We ran r2SCAN+rVV10 on Mg2Ba3 (#123) and found that its cell volume per atom is 46.0 Å^3/atom. When Pt4La2Mg3Ca (#21) is calculated with SevenNet-l3i5 (machine-learned potential), the cell volume per atom is 22.4 Å^3/atom. When W3In2O12 (#60) is calculated with PBEsol, the cell volume per atom is 18.9 Å^3/atom. Experimentally, it has a volume of 18.38 Å³/atom (diffraction). When BiGaNi2Hf2 (#122) is calculated with PET-OMat-S (machine-learned potential), the cell volume per atom is 18.6 Å^3/atom. We ran PBEsol on Ti3Cu2Pb3 (P-62m) and found that its cell volume per atom is 18.4 Å^3/atom. When Sr3PbSb2O (I4mm) is calculated with PBEsol, the cell volume per atom is 28.9 Å^3/atom. We ran r2SCAN on AuNi3Sn3 (Cm) and found that its cell volume per atom is 17.2 Å^3/atom. When A15 PtTa3 is calculated with N12-SX, the cell volume per atom is 17.5 Å^3/atom. When Bi4Mg2CaBa (#74) is calculated with r2SCAN, the cell volume per atom is 32.5 Å^3/atom. When Ir4Rh3 (I4/mmm) is calculated with PBEsol, the cell volume per atom is 13.8 Å^3/atom. When Sr2VInAl2S8 (P-42m) is calculated with HISS, the cell volume per atom is 24.7 Å^3/atom. When AgIn4 (I4/m) is calculated with PET-OMAD-S (machine-learned potential), the cell volume per atom is 23.3 Å^3/atom. When Cd3MgS2Se2 (#160) is calculated with r2SCAN, the cell volume per atom is 26.4 Å^3/atom. We ran HSE06 on NbIn2PO8 (#38) and found that its cell volume per atom is 13.5 Å^3/atom. When NiRu3Zr2Ge3 (#38) is calculated with MS1, the cell volume per atom is 15.4 Å^3/atom. When Al3MoTi4 (#139) is calculated with PBEsol, the cell volume per atom is 15.6 Å^3/atom. When La4Se3S5 (#1) is calculated with PBEsol, the cell volume per atom is 23.2 Å^3/atom. When Al6Ag (#12) is calculated with EAM (force field), the cell volume per atom is 16.6 Å^3/atom. We ran r2SCAN+D3(BJ) on ZrSnSe4 (Cmc21) and found that its cell volume per atom is 26.5 Å^3/atom. We ran r2SCAN on Mg3Zn2 (Immm) and found that its cell volume per atom is 19.1 Å^3/atom. We ran r2SCAN on CuY3Mg3Ge2 (#189) and found that its cell volume per atom is 21.5 Å^3/atom. We ran MACE-MPA-0+D3(BJ) (machine-learned potential) on CdAg2SiTe4 (#121) and found that its cell volume per atom is 31.1 Å^3/atom. When Ta5Fe (P4/mmm) is calculated with SevenNet-l3i5 (machine-learned potential), the cell volume per atom is 17.0 Å^3/atom. When Al5N3As2 (#5) is calculated with PET-OMat-S+D3(BJ) (machine-learned potential), the cell volume per atom is 14.2 Å^3/atom. We ran EAM (force field) on Pt2NiCu9 (P-3m1) and found that its cell volume per atom is 11.6 Å^3/atom. We ran PBEsol on SnAu2SrS4 (#23) and found that its cell volume per atom is 24.5 Å^3/atom. When Al2LiSc2 (#127) is calculated with HSE06, the cell volume per atom is 20.2 Å^3/atom. When HgAu4Hf (#12) is calculated with AM05, the cell volume per atom is 18.2 Å^3/atom. We ran PET-MAD-S 1.6 (machine-learned potential) on Nb3AsS6 (#11) and found that its cell volume per atom is 18.7 Å^3/atom. We ran r2SCAN on MoInO4 (Cmmm) and found that its cell volume per atom is 12.0 Å^3/atom. When KFr3Br4 (#65) is calculated with MS0, the cell volume per atom is 48.0 Å^3/atom. When GaCu4Pd7 (#164) is calculated with PBEsol, the cell volume per atom is 13.5 Å^3/atom.